formula, symmetry, case, theory, remark, result, expt.
AlGa3O6, Cm, "neutral vacancy on the Al sublattice, pure-element reservoirs, 40-atom supercell", PBE, -, formation energy 11.87 eV, -
Ge4SnSiN8, Pm, -, PBEsol, -, electron effective mass 0.27 m_e, -
HfSiTe, P4/nmm, "(100) surface, 3.7 Å film", RPBE, -, work function 4.20 eV, -
In4P3As, R3m, "Pb substituting for In (site 3 of 4), 1 in 16", PBE, doubtful: it includes the strain energy of another functional's geometry, substitution energy 1.29 eV, -
PdCo(11-20) surface, P-6m2, thickness t = 6.6 Å, PBE, -, work function 4.31 eV, -
MoGeSi, I4mm, "W substituting for Mo, 1 in 9", PBEsol, -, substitution energy 0.55 eV, -
ZnN2H4Se, P21, "neutral N-on-Se antisite, 32-atom cell, from the pure elements", MACE-MPA-0+D3(BJ) (machine-learned potential), -, formation energy 2.49 eV, -
PtHfGe2(100) surface, Pmn21, thickness t = 3.8 Å, PBE, -, electron affinity 4.12 eV, -
PtSeTe, P3m1, "S substituting for Se, 1 in 9", PBE+D3(BJ), -, lattice constant a 3.914 Å; lattice constant c 4.885 Å; mean distance from the doped site to its 3 nearest neighbours 2.495 Å; change in volume per atom -0.739 %, -
CrB-type VB(001) surface, -, thickness t = 8.9 Å, SevenNet-0 (machine-learned potential), -, surface energy 3.29 J/m2, -
rhombohedral GeTe, -, -, PBEsol, -, volume 26.2 Å³/atom, GeTe (Fm-3m): volume = 27.16 Å³/atom (diffraction)
Sn2SiGe3(010) surface, Cm, 4.3 Å thick hydrogen-passivated film, HSE06, -, ionization potential 5.40 eV, -
LiInO, Cmmm, "Mg on the In site, ε_biaxial = -0.8%, strain plane (110) in the ordered-cell basis, doping level 1/8", PET-OMAD-S (machine-learned potential), -, substitution energy -1.15 eV, -
C49 HfGe2, -, "Bi on the Ge site (6-fold site), 25% Bi-doped", optB86b-vdW, -, density of states within about 0.4 eV of the Fermi level 0.458 states/eV per atom, -
PdNiSeTe, P3m1, "(11-20) surface, 7.9 Å film", PBE, -, density of states within about 0.2 eV of the Fermi level 0.612 states/eV per atom, -
GaIn4PAs4, I-4m2, -, AM05, -, volume 27.1 Å³/atom, -
GaAl2ScO6, Cm, -, MACE-MPA-0 (machine-learned potential), -, highest zone-centre vibration of the computed cell 767.1 cm⁻¹, -
GeBiSbTe4, R3m, -, r2SCAN+rVV10, -, computed smallest direct gap 0.288 eV, "GeBiSbTe4 (trigonal, R-3m): band gap = 0.2 eV"
GaP, P3m1, "Sn on the Ga site, biaxial ε_∥ = +0.75% on (0001), doping level 1/18", PBEsol+D3(BJ), doubtful: it includes the strain energy of another functional's geometry, substitution energy 1.23 eV, -
NaLiGaH2, I4mm, "Si substituting for Ga, 1 in 5", PBE, -, density of states within about 0.4 eV of the Fermi level 0.113 states/eV per atom, -
TaNbC, P3m1, -, PBEsol, -, bulk modulus 254 GPa, -
CdZnC2O6, R-3, "neutral vacancy on the C sublattice, 40 atoms/cell", PBEsol+D3(BJ), -, net spin moment of the cell 4 μB; largest spin moment on one atom 0.962 μB, -
Pb2Mo, P6422, -, EAM (force field), -, lowest optical phonon at the zone centre (negative if imaginary) -37.10 cm⁻¹, -
CaAsP2, C2/m, -, r²SCAN, -, volume 21.3 Å³/atom, -